Q: What does PET-MAD-S 1.6 (machine-learned potential) give for K₂ZnF₂Cl₂ (space group I4/mmm) (remark: without LO-TO splitting)?
A: The highest phonon wavenumber at q = 0 (without LO–TO splitting) is 487 1/cm.

Task: estimate the Stillinger-Weber (force field) result for CdHgSeTe (space group R3m).
Answer: atomic volume 30.9 Å^3/atom

Task: estimate the PBE+D3(BJ) result for SnW$_3$Se$_5$Te$_3$ (space group #6).
Answer: shortest center-to-vertex distance in the W coordination polyhedron 2.519 Å and longest W–neighbour distance in the first coordination sphere 2.762 Å

Q: What does DFT (PBEsol) give for WC-type molybdenum monophosphide (-1.6% axial strain in the [0001] direction)?
A: The DOS within ~0.2 eV of E$_F$ is 0.395 states/eV per atom, the average Fermi velocity is 6.209 10⁵ m/s, the E$_{strain}$ is 4.877 meV atom⁻¹ and the stress along the uniaxial loading direction (positive for tension) is -6.758 GPa.

Q: What does WC give for PbSn$_2$SiO$_8$ (space group #3)?
A: The calculated smallest direct gap is 0.720 eV.

Q: What does DFT (PBEsol) give for sulvanite Cu3VS4 (space group P-43m)?
A: The m$_e$* is 1.66 m_0.

Q: What does DFT (PBEsol) give for Al$_9$Cu$_2$Ni$_2$Ti$_2$ (space group #156)?
A: The cell length a is 4.100 Å, the lattice constant c is 15.75 Å, the volumetric mass density is 4.223 g/cm³, the mean nearest-neighbour (NN) spacing is 2.484 Å, the shortest center-to-vertex distance in the Cu coordination polyhedron is 2.417 Å and the longest Cu–neighbour distance in the first coordination sphere is 3.120 Å.

Q: What does DFT-LDA give for TaMoSe2Te2 (space group P-6m2)?
A: The formation energy per atom is -0.41 eV/atom.

Task: estimate the PBE+U result for MnS (manganese monosulfide) (space group #166) ((0001)-plane biaxial strain: -2.4%).
Answer: magnetization M 0.00 μ_B/atom

Q: What does DFT (PBEsol) give for Y$_2$PCl$_2$F (space group #47)?
A: The atomic volume is 24.4 Å^3/atom.

Q: What does PW91 give for MoCr$_2$RuN$_4$ (space group #25) (with the lattice vectors of NbCr$_2$MoN$_4$)?
A: The DOS within ~0.2 eV of E$_F$ is 0.642 states/eV per atom.

Task: estimate the DFT-LDA result for SbAlO$_3$ (space group #99) (with the lattice vectors of SbFeO$_3$).
Answer: m$_e$* 0.33 m_0

Q: What does DFT (PBE) give for CuZrSi$_2$ (space group #129)?
A: The DOS within ~0.2 eV of E$_F$ is 0.397 states/eV per atom.

Task: estimate the DFT (PBE) result for HfSi$_3$C$_4$ (space group #156).
Answer: m$_e$* 0.45 m_0

Q: What does PBE+U give for Nb$_2$Fe$_2$SrO$_9$ (space group #41)?
A: The magnetization M is 0.00 μ_B/atom.

Q: What does rev-vdW-DF2 give for WPI (space group P-6m2)?
A: The formation energy per atom is 0.24 eV/atom.

Measurements on AlAs (F-43m) find a volume of 22.67 Å³/atom (diffraction).
Q: What does DFT (PBE) give for wurtzite aluminium arsenide (space group #186)?
A: The atomic volume is 23.6 Å^3/atom.

Task: estimate the HSE06+D3(BJ)-ATM result for Ga$_2$PN (space group #115) (under an applied pressure of 8 GPa).
Answer: calculated E$_{gap}$ 0.36 eV

Q: What does DFT (PBE) give for a sheet of W2MoS6?
A: The valence band maximum below the vacuum level is 5.76 eV.

Q: What does DFT (PBE) give for KO$_3$Cl (space group #62) ([001], [100] shear strain component = +2.25%) (remark: doubtful)?
A: The hole effective mass m$_h$* harmonically averaged over directions is 7.458 m_0.

Q: What does rVV10 give for RuPBr (space group #187)?
A: The DOS within ~0.2 eV of E$_F$ is 0.668 states/eV per atom, the spin polarization near the Fermi level is -20.38 % and the maximum local spin moment is 2.917 Bohr magnetons.

Q: What does MACE-MPA-0 (machine-learned potential) give for Sc$_2$InLaO$_6$ (space group #146)?
A: The atomic volume is 14.6 Å^3/atom.

Task: estimate the rev-vdW-DF2 result for a nanosheet of BO$_2$N (uniaxially strained in-plane by +1%, normal to a shortest lattice vector) (remark: doubtful).
Answer: valence band maximum below the vacuum level 7.81 eV

Q: What does TPSS give for NbVC$_2$ (space group #166)?
A: The DOS within ~0.2 eV of E$_F$ is 0.443 states/eV per atom and the average Fermi velocity is 4.778 10⁵ m/s.

Q: What does DFT (PBEsol) give for La3ScO6 (space group R3) (+1.6% biaxial strain in the (0001) plane)?
A: The atomic volume is 17.5 Å^3/atom.

Task: estimate the PET-OMat-S (machine-learned potential) result for VTa$_4$C$_5$ (space group #166) ((0001)-plane biaxial strain: +1%).
Answer: E$_{strain}$ 3.567 meV atom⁻¹ and mean in-plane stress σ$_∥$ (positive = tensile) 5.253 GPa

Q: What does rev-vdW-DF2 give for Sc$_2$Ge$_2$Se$_2$S$_3$ (space group #156)?
A: The formation energy per atom is -1.16 eV/atom.

Task: estimate the DFT (PBE) result for GeSi4C4Sn (space group P3m1).
Answer: cell length a 3.305 Å, lattice constant c 14.20 Å, volumetric mass density 4.348 g/cm³ and mean nearest-neighbour (NN) spacing 1.965 Å

Q: What does DFT (PBE) give for SnRuSr$_2$O$_6$ (space group #87) (+1.5% axial strain in the [110] direction)?
A: The DOS within ~0.2 eV of E$_F$ is 0.466 states/eV per atom, the spin polarization near the Fermi level is -99.76 % and the maximum local spin moment is 1.349 Bohr magnetons.

Task: estimate the PBE+U result for InPd$_3$EuMg$_2$ (space group #59).
Answer: cell length a 4.524 Å, lattice parameter b 7.616 Å and lattice constant c 8.662 Å

Task: estimate the DFT (PBEsol) result for RhRu (space group #166).
Answer: volumetric mass density 12.63 g/cm³, mean nearest-neighbour (NN) spacing 2.660 Å, cell length a 2.660 Å, lattice constant c 13.13 Å and mean bond length between the Rh site and its 12 nearest neighbours 2.667 Å

Q: What does PET-OMAD-S (machine-learned potential) give for GaScN$_2$ (space group #227)?
A: The relative energy vs. P4/mmm ordering is -53.32 meV atom⁻¹.